DFT results

DFT-PBEsol gives RuCoIr2Si8 (P2/m) (on the lattice of RuCoNi2Si8) a density of states within about 0.4 eV of the Fermi level of 0.387 states/eV per atom.

DFT-PBE predicts that Ni (nickel) (Fm-3m) ((001) plane strained biaxially by +0.75%) has a density of states within about 0.2 eV of the Fermi level of 1.708 states/eV per atom, a mean Fermi velocity of 2.773 10⁵ m/s, a spin polarisation near the Fermi level of -79.93 %, a largest spin moment on one atom of 0.669 μB, an energy relative to the unstrained cell of 0.906 meV/atom and a mean in-plane stress, positive in tension of 1.833 GPa. In the lab, unstrained Ni (Fm-3m) shows an ordered moment of 0.62 μB (for Ni, neutron scattering).

DFT-PBEsol gives Au2CuSn3 (C2/m) (+1% strain applied along the [010] axis) a density of states within about 0.4 eV of the Fermi level of 0.354 states/eV per atom and a uniaxial stress, positive in tension of 0.403 GPa.

MACE-MPA-0 (machine-learned potential) gives RhCo (P4/mmm) a volume of 13 Å³ per atom.

DFT-PBEsol predicts that AgLiSb2F12 (R-3m) (at 2.5 GPa) has a volume of 16 Å³ per atom.

PBEsol+SOC gives a 2D slab of VReS2Se2 (in the unit cell of MoReS2Se2) (remark: doubtful) an ionization energy of 5.7 eV.

PET-OMat-S (machine-learned potential) gives CoPd (R-3m) a volume of 13 Å³ per atom.

RPBE gives CsCl-type HgMn (Pm-3m) a magnetic moment of 0.0 μB per atom.

DFT-PBE predicts that Mo2Re (Fmmm) (+1% biaxial strain in the (001) plane) has a density of states within about 0.2 eV of the Fermi level of 0.887 states/eV per atom and a mean Fermi velocity of 6.472 10⁵ m/s.

MACE-MPA-0 (machine-learned potential) gives Ta2O5 (tantalum pentoxide) (Cmmm) (Cmmm starting structure) a volume of 14 Å³ per atom. As measured, Ta2O5 (Pmmm) has a volume of 12.73 Å³/atom (diffraction).

WC predicts that beta-silver aluminate ((010) plane strained biaxially by +1.2%) has a volume of 13 Å³ per atom. In experiments on unstrained AgAlO2 (Pna21), the volume is 12.73 Å³/atom (diffraction).

DFT-PBEsol gives MnCoPt (I4mm) (remark: doubtful) a density of states within about 0.4 eV of the Fermi level of 1.196 states/eV per atom.